Simulation summary

| compound | space group | system | functional | remark | result | experimental value |
|---|---|---|---|---|---|---|
| triclinic Cs2TeSeS4 | P1 | - | r²SCAN | - | arithmetic mean of the Voigt and Reuss shear moduli 5.56 GPa; E_Hill 14.83 GPa; Γ-point frequency of the computational cell's topmost phonon branch 471.2 1/cm; Poisson's ratio νH in the Hill approximation 0.333; aggregate compressional wave velocity VP 2.489 km s⁻¹; polycrystalline shear wave velocity 1.246 km s⁻¹ | - |
| Ag2AlInSe4 | P21 | 2 + 2 superlattice | GGA-PBEsol | - | electronic DOS in a window of about ±0.4 eV centered on the Fermi energy 0.087 states/eV per atom | - |
| orthorhombic GaAuCuLaGe | Imm2 | 1 + 1 superlattice | DFT-LDA | - | calculated energy gap 0.00 eV | - |
| tetragonal TaNbWAl intermetallic | P4mm | 1 + 1 superlattice | PET-MAD-S 1.6 (machine-learned potential) | - | arithmetic mean of the Voigt and Reuss shear moduli 75.29 GPa; E_Hill 196.4 GPa; Γ-point frequency of the computational cell's topmost phonon branch 291.3 1/cm; Poisson's ratio νH in the Hill approximation 0.304; aggregate compressional wave velocity VP 4.719 km s⁻¹; polycrystalline shear wave velocity 2.504 km s⁻¹ | - |
| cubic nickel digermanide | Fm-3m | - | rSCAN | - | electronic DOS in a window of about ±0.4 eV centered on the Fermi energy 0.347 states/eV per atom | - |
| hexagonal MgPbSeTe | P63mc | - | HSE | - | density ρ 5.629 g/cm³; average distance from each atom to its closest neighbor 2.771 Å; cell length a 4.275 Å; cell length c 16.33 Å; mean bond length at the Pb site for 3-fold coordination 3.012 Å | - |
| PtMn2Ni2 | P4/m | 1 + 1 superlattice | MS-B86bl | - | ΔEf -0.29 eV per atom | - |
| cubic TiCo intermetallic | Pm-3m | - | MACE-MPA-0 (machine-learned potential) | - | ΔEf -0.39 eV per atom | formation enthalpy -82.6 kJ/mol (298 K, direct synthesis calorimetry) |
| hexagonal NbMo2Co3 intermetallic | P-6m2 | - | SOGGA11 | - | calculated energy gap 0.00 eV | - |
| tetragonal HgBeSiGeAs4 | I-4 | 1 + 1 superlattice | GGA-PBEsol | - | ΔEf -0.05 eV per atom | - |
| monoclinic Ga2Al2Se3STe2 | Cm | 1 + 1 superlattice | MGGAC | - | calculated energy gap 2.64 eV | - |
| rhombohedral CdZnC2N4 | R-3m | 2 + 2 superlattice | r²SCAN | - | atomic volume 11.9 Å3/atom | - |
| tetragonal TaPd intermetallic | P4/nmm | - | RPA@r²SCAN | - | ΔEf -0.39 eV per atom | - |
| cubic Cu3Li intermetallic | Pm-3m | - | SCAN+rVV10 | - | calculated energy gap 0.00 eV | - |
| tetragonal ordered Mo0.5W0.5V4 | P4/m | 1 + 1 superlattice | MS2 | - | electronic DOS in a window of about ±0.4 eV centered on the Fermi energy 1.365 states/eV per atom | - |
| In2GaAlAs4 | Cm | - | r²SCAN | - | atomic volume 25.6 Å3/atom | - |
| hexagonal scandium iridium boride (ScIr3B2) | P6/mmm | - | GGA-PBEsol | - | cell length a 5.378 Å; cell length c 3.062 Å; density ρ 13.93 g/cm³; average distance from each atom to its closest neighbor 2.327 Å; mean bond length at the Ir site for 4-fold coordination 2.180 Å | - |
| trigonal Ag4Au2InSn intermetallic | P3m1 | 1 + 1 superlattice | DFT-LDA | - | ΔEf 0.04 eV per atom | - |
| trigonal ordered Hf0.5Ti0.5S2 | P-3m1 | 1 + 1 superlattice | HSE06+D3 | - | directionally averaged hole effective mass (harmonic mean) 0.284 m₀ | - |
| zinc-blende gallium nitride | F-43m | - | r²SCAN | - | HV (empirical estimate) 16.88 GPa; aggregate compressional wave velocity VP 7.525 km s⁻¹; polycrystalline shear wave velocity 4.288 km s⁻¹; Debye temperature (elastic) 629.8 K | Knoop hardness 1830 kgf/mm² (zincblende); GaN (P63mc): longitudinal speed of sound 7.8 km/s (from the single-crystal elastic constants), transverse speed of sound 4.44 km/s (from the single-crystal elastic constants), Debye temperature 600 K (298 K) |
| indium suboxide | - | atomically thin sheet, two layers, turned 180°, In over a deeper In | r²SCAN+D4 | - | E_vac − EF 4.26 eV | - |
| AgAlS2 | P3m1 | - | HSE | - | cell length a 3.519 Å; cell length c 6.858 Å; density ρ 4.492 g/cm³; average distance from each atom to its closest neighbor 2.413 Å; mean bond length at the Al site for 6-fold coordination 2.419 Å | a = 3.5, c = 6.84 Å (diffraction); AgAlS2 (chalcopyrite, I-42d): density 3.94 g/cm³ |
| orthorhombic palladium silicide (Pd4Si) | Cmmm | - | LAK | - | electronic DOS in a window of about ±0.4 eV centered on the Fermi energy 0.394 states/eV per atom | - |
| TaNbMo6 | P4/mmm | 1 + 1 superlattice | optB86b-vdW | - | atomic volume 16.1 Å3/atom | - |
| tetragonal nickel palladium boride (NiPdB) | P4/mbm | 1 + 1 superlattice | MACE-MPA-0 (machine-learned potential) | - | atomic volume 10.5 Å3/atom | - |
| cubic ordered Mg0.75Zn0.25Se | P-43m | - | GGA-PBEsol | - | electron effective mass 0.16 m₀ | - |
| monoclinic BiLaLiNaSe4 | Pm | 2 + 2 superlattice | PET-OMat-S (machine-learned potential) | - | K0 32 GPa | - |
| RbKBa2P2 | P-4m2 | 1 + 1 superlattice | HSE | - | atomic volume 38.1 Å3/atom | - |
| cubic calcium magnesium nitride (Ca3MgN) | Pm-3m | - | DFT-LDA | doubtful: it includes the strain energy of another functional's geometry | ΔEf -0.72 eV per atom | - |
| orthorhombic FeCo3Ga2 intermetallic | Cmmm | - | r²SCAN | - | electronic DOS in a window of about ±0.4 eV centered on the Fermi energy 0.538 states/eV per atom; spin polarization ratio near the Fermi energy -21.63 %; largest on-site spin moment 2.989 μB | - |
| antifluorite dimagnesium carbide | - | - | TM | - | median optical transition energy E_med 4.209 eV | - |
| hexagonal Nb2SiB | P63/mmc | - | SCAN | - | ΔEf -0.55 eV per atom | - |